Computed values

DFT (PBEsol) predicts that O3-LiMoO<sub>2</sub> has a formation enthalpy of -1.94 eV/atom. r2SCAN meta-GGA gives the (10-10) surface of BiScO2 in P63/mmc a non-dissociative H<sub>2</sub> adsorption energy with the r2SCAN functional of -0.13 eV. r2SCAN meta-GGA predicts that the (0001) surface plane of rhombohedral calcium nitride fluoride in R-3m has a surface energy per unit area of 0.70 J/m2. r2SCAN+rVV10 gives orthorhombic BaCaSn in Pnma a rigidity modulus of 20 GPa and an E of 50 GPa. HSEsol predicts that orthorhombic La<sub>2</sub>ZnO<sub>4</sub> in Cmce has a formation enthalpy of -2.96 eV/atom. HSE06 hybrid DFT predicts that rhombohedral NaSbTe<sub>2</sub> in R-3m has a calculated band gap E<sub>g</sub> of 1.17 eV. As measured, NaSbTe2 (alloy, Fm-3m) has a band gap of 0.47 eV. r2SCAN meta-GGA predicts that tetragonal bismuth(III) arsenate in I4<sub>1</sub>/amd has a rigidity modulus of 36 GPa and an E of 98 GPa. HSE06 hybrid DFT gives orthorhombic Mg<sub>3</sub>CdSe<sub>4</sub> in Pmn2<sub>1</sub> a calculated band gap E<sub>g</sub> of 3.14 eV. HSE06 hybrid DFT gives hexagonal SZO in P6<sub>3</sub>/mmc a calculated band gap E<sub>g</sub> of 4.89 eV. r2SCAN meta-GGA predicts that the (11-26) surface of Tl2O3 in R-3c has a surface energy per unit area of 0.90 J/m2. r2SCAN+U predicts that triclinic LuV<sub>2</sub>O<sub>6</sub> in P-1 has a magnetic moment per atom of 0.00 μB/atom. r2SCAN+rVV10 gives monoclinic MgTeO<sub>4</sub> in P2<sub>1</sub>/c a B<sub>0</sub> of 151 GPa.